Compound; Symmetry; System; Theory; Remark; Result; measured
HfZr2TiSi4; Pm; -; rVV10; -; near-Fermi-level density of states (DOS, window half-width ≈ 0.4 eV) 0.343 states/eV per atom; -
SnSi3C2Ge2; R3m; -; GFN1-xTB (tight binding); -; near-Fermi-level density of states (DOS, window half-width ≈ 0.4 eV) 0.136 states/eV per atom; -
TiSe; Pnma; -; r2SCAN meta-GGA; -; near-Fermi-level density of states (DOS, window half-width ≈ 0.4 eV) 0.546 states/eV per atom; -
WMoIrCu5; Amm2; -; DFT-LDA; -; near-Fermi-level density of states (DOS, window half-width ≈ 0.4 eV) 0.708 states/eV per atom; -
LuNi2B2C; I4/mmm; -; DFT (PBEsol); doubtful: the average over energy may be far from the value at the Fermi level itself, and can even change the other way; near-Fermi-level density of states (DOS, window half-width ≈ 0.4 eV) 0.392 states/eV per atom; -
TaMoS4; -; 2D slab; DFT (PBE); -; near-Fermi-level density of states (DOS, window half-width ≈ 0.4 eV) 0.425 states/eV per atom; -
LuAu3Al7; R-3c; -; r²SCAN+D3(BJ)-ATM; -; near-Fermi-level density of states (DOS, window half-width ≈ 0.4 eV) 0.175 states/eV per atom; -
SnSi2Ge3; P3m1; Sb-for-Ge substitution (next to 3 Si and 1 Sn), with 16.7% antimony; r2SCAN meta-GGA; -; near-Fermi-level density of states (DOS, window half-width ≈ 0.4 eV) 0.267 states/eV per atom; -
HfCo4Al8; C2/m; neutral Co-on-Al antisite (next to 6 Al and 4 Co), 26-atom cell; WC; -; near-Fermi-level density of states (DOS, window half-width ≈ 0.4 eV) 0.724 states/eV per atom; -
W2Pt3Au3; P4mm; -; r2SCAN meta-GGA; -; near-Fermi-level density of states (DOS, window half-width ≈ 0.4 eV) 1.327 states/eV per atom; -
TiNbRu2; Fm-3m; Ag substituting for Ru, 1 in 16; r2SCAN meta-GGA; doubtful; near-Fermi-level density of states (DOS, window half-width ≈ 0.4 eV) 0.744 states/eV per atom; -
Be4NiSi; F-43m; Zn-for-Be substitution, site fraction 1/16; DFT (PBEsol); doubtful; near-Fermi-level density of states (DOS, window half-width ≈ 0.4 eV) 0.262 states/eV per atom; -
Hf2Zr2N3; R3m; neutral N vacancy (site 3 of 3), supercell of 28 atoms; DFT (PBEsol); doubtful; near-Fermi-level density of states (DOS, window half-width ≈ 0.4 eV) 0.468 states/eV per atom; -
Fe3CoNi8; Pmmm; Au substituting for Ni (site 2 of 5), 12.5% Au; DFT (PBE); -; "near-Fermi-level density of states (DOS, window half-width ≈ 0.4 eV) 0.930 states/eV per atom; spin polarization ratio near the Fermi energy -61.58 %; M_tot per cell 14.72 Bohr magnetons; largest on-site spin moment 2.921 Bohr magnetons"; -
In; Cmcm; -; DFT (PBEsol); -; "near-Fermi-level density of states (DOS, window half-width ≈ 0.4 eV) 0.468 states/eV per atom; Drude ħω_p (rms average over x, y and z) 10.14 eV; directionally averaged resistivity–mean free path product 7.310 10⁻¹⁶ Ω m²"; In (I4/mmm): plasma energy 10.9 eV (unrestricted Drude plus two-Lorentz fit)
VTiCN; R3m; -; AM05; -; near-Fermi-level density of states (DOS, window half-width ≈ 0.4 eV) 0.431 states/eV per atom; -
PtGe2; Pnnm; neutral interstitial Pt, supercell of 24 atoms; DFT (PBEsol); -; near-Fermi-level density of states (DOS, window half-width ≈ 0.4 eV) 0.323 states/eV per atom; -
CdSnP2; R3m; -; r2SCAN meta-GGA; doubtful: the average over energy may be far from the value at the Fermi level itself, and can even change the other way; near-Fermi-level density of states (DOS, window half-width ≈ 0.4 eV) 0.113 states/eV per atom; -
filled skutterudite LaOs4As12; -; neutral As vacancy, supercell of 34 atoms; r2SCAN meta-GGA; -; near-Fermi-level density of states (DOS, window half-width ≈ 0.4 eV) 0.174 states/eV per atom; -
Ba2CuH6; Cmce; O-for-H substitution (site 3 of 3), with 4.17% oxygen; RPBE; -; near-Fermi-level density of states (DOS, window half-width ≈ 0.4 eV) 0.171 states/eV per atom; -
VZn3; Pm-3m; Ga-for-Zn substitution, site fraction 1/24; DFT (PBE); -; near-Fermi-level density of states (DOS, window half-width ≈ 0.4 eV) 0.508 states/eV per atom; -
PdPt5GeSi5; P4mm; -; r2SCAN meta-GGA; -; near-Fermi-level density of states (DOS, window half-width ≈ 0.4 eV) 0.165 states/eV per atom; -
TaNb5CN2; Cm; -; DFT (PBE); -; "near-Fermi-level density of states (DOS, window half-width ≈ 0.4 eV) 0.376 states/eV per atom; excess enthalpy over a mechanical mixture of P-31m Ta6CN2 and P-31m Nb6CN2 -2.540 meV per atom"; -
B2 ScCu; Pm-3m; -; r2SCAN meta-GGA; -; near-Fermi-level density of states (DOS, window half-width ≈ 0.4 eV) 0.697 states/eV per atom; -